DFT results

1. Ge2 Ti1 Zr2 (P4/mbm): optB86b-vdW computed VBM–CBM gap 0.0 eV
2. NaVN2 (Fd-3m): DFT-HSE06 VRH Poisson's ratio 0.413, v_L (polycrystal) 7.680 km/s, polycrystalline transverse sound velocity 2.950 km/s, Θ_D (elastic) 388.9 K
3. Al1 Ca1 Pt2 Sn1 (P4/nmm), -2% uniaxial strain along [110]: DFT-r2SCAN cell volume per atom 20 Å^3/atom
4. Co3 W1 (Pm-3n), spins ferromagnetic: DFT-PBEsol cell volume per atom 12 Å^3/atom [experiment: Co3 W1 (P63/mmc): volume = 11.69 Å³/atom (diffraction)]
5. C1 Mn4 (Pm-3m), on the lattice of Mn4N: DFT-HSE06 magnetic moment 3.1 μ_B/atom
6. LaLuAl2O6 (R32): DFT-r2SCAN computed VBM–CBM gap 5.4 eV
7. Br1 O4 Sc3 (P4/mmm), on the lattice of Lu3O4Br: MACE-MPA-0 (machine-learned potential) single-crystal elastic constant C11 185.2 GPa, single-crystal elastic constant C12 66.13 GPa, single-crystal elastic constant C13 -8.19 GPa, single-crystal elastic constant C33 104.7 GPa, single-crystal elastic constant C44 -33.75 GPa
8. Cu2 Pb1 Te3 (Imm2): PBEsol+D3 computed VBM–CBM gap 0.0 eV